Within DFT (LDA), Bi8Se3S (space group P3m1) is found to have a calculated band gap of 0.00 eV.
NbW2MoSe8 (space group Pmm2) was studied in DFT-PBEsol, where its calculated band gap equals 0.00 eV.
MgZnO2 (space group Cm) was studied in PBEsol+D3(BJ), where its calculated band gap equals 1.95 eV. In experiments on Mg0.5Zn0.5O (alloy), the band gap is 4.5 eV (film, metastable solid solution).
Within DFT-r2SCAN, TaV2MoS6 (space group R3) (remark: doubtful) is found to have a calculated band gap of 0.00 eV.
Within DFT-HSE06, InAl2As2Sb (space group Imm2) (-1% uniaxial strain along [001]) is found to have a calculated band gap of 1.12 eV.
Hf2ZrMoN4 (space group P3m1) (+3.6% shear deformation between [1-100] and [0001]) was studied in DFT-PBEsol, where its calculated band gap equals 0.00 eV.
Mg2SnSiO6 (space group R3) was studied in DFT-HSE06, where its calculated band gap equals 5.11 eV.
AlB3N4 (space group Imm2) (at a pressure of 8 GPa) was studied in PBE+D3, where its calculated band gap equals 1.53 eV.
Within PBE+SOC, YLuAl2O6 (space group I-42m) (at a pressure of 20 GPa) is found to have a calculated band gap of 3.80 eV.
KI (space group Fm-3m) (at a pressure of 4 GPa) was studied in GW (G0W0@PBE), where its calculated band gap equals 6.39 eV. Experiment gives KI (rocksalt, Fm-3m) at ambient pressure a band gap of 6.3 eV (80 K, direct, Γ15(3/2)-Γ1 interband threshold, optical absorption).
HgZnTe2 (space group R3m) was studied in r2SCAN0, where its calculated band gap equals 1.45 eV.
Within DFT-PBEsol, Ga-I (biaxial ε∥ = +0.5%, (100) plane) is found to have a calculated band gap of 0.00 eV. When unstrained Ga (Cmce) is measured, the band gap is 0 eV (a metal, no gap).
In2AuCl3 (space group P-3m1) was studied in DFT-PBE, where its calculated band gap equals 1.14 eV.
Within DFT (LDA), NbW2MoS5Te3 (space group Pm) (-2% biaxial strain in the (001) plane) is found to have a calculated band gap of 0.00 eV.
c-BP was studied in DFT-PBE, where its calculated band gap equals 1.29 eV. In the lab, BP (F-43m) shows a band gap of 2.0 eV (300 K).
In2PBr (space group P-6m2) was studied in rev-vdW-DF2, where its calculated band gap equals 0.44 eV.
HfZr2O6 (space group P-3m1) was studied in DFT-PBE, where its calculated band gap equals 3.45 eV.
Within DFT-PBEsol, a sheet of In4Se3S is found to have a calculated band gap of 1.48 eV.
Within HSE03, nitratine (NaNO3) (space group R-3c) (biaxial ε∥ = -1%, (0001) plane) is found to have a calculated band gap of 4.67 eV.
Ru2CuNi (space group Pmmm) (biaxial ε∥ = +3%, (001) plane) was studied in DFT-PBE, where its calculated band gap equals 0.00 eV.
Cu3In2GaSe6 (space group P-4m2) was studied in DFT-r2SCAN (remark: doubtful: so small a gap may close between the k-points), where its calculated band gap equals 0.04 eV.
antifluorite Rb2Te was studied in WC, where its calculated band gap equals 1.95 eV. In experiments on Rb2Te (phase not stated), the band gap is 3.3 eV.
An isolated sheet of WMo3O12 was studied in DFT-PBE, where its calculated band gap equals 1.48 eV.
Ni2CuAl3 (space group P4mm) (uniaxial strain ε = +0.8% along [001]) was studied in PW91, where its calculated band gap equals 0.00 eV.
HfTi3O8 (space group Cmmm) (+1.5% strain along the [010] axis, no transverse cell relaxation) was studied in HSEsol, where its calculated band gap equals 3.39 eV.
AlB5N6 (space group R32) (+2% biaxial (0001) strain at constant perpendicular cell length) was studied in DFT (LDA), where its calculated band gap equals 3.54 eV.
Pb2SnTiO6 (space group R3m) was studied in DFT-HSE06, where its calculated band gap equals 3.84 eV.
cubic HfO2 (space group Fm-3m) was studied in GW (G0W0@PBE), where its calculated band gap equals 5.20 eV. As measured, HfO2 (phase not stated) has a band gap of 5.8 eV (approximate value).
An isolated sheet of H3OF was studied in DFT-HSE06, where its calculated band gap equals 9.00 eV.
Within revPBE+D3, CdHgS2 (space group R3m) is found to have a calculated band gap of 0.51 eV.
Within GW (G0W0@PBE), O2-type LiCoO2 is found to have a calculated band gap of 2.07 eV.
Within r2SCAN+rVV10, AlB3Sb4 (space group P-6m2) is found to have a calculated band gap of 0.00 eV.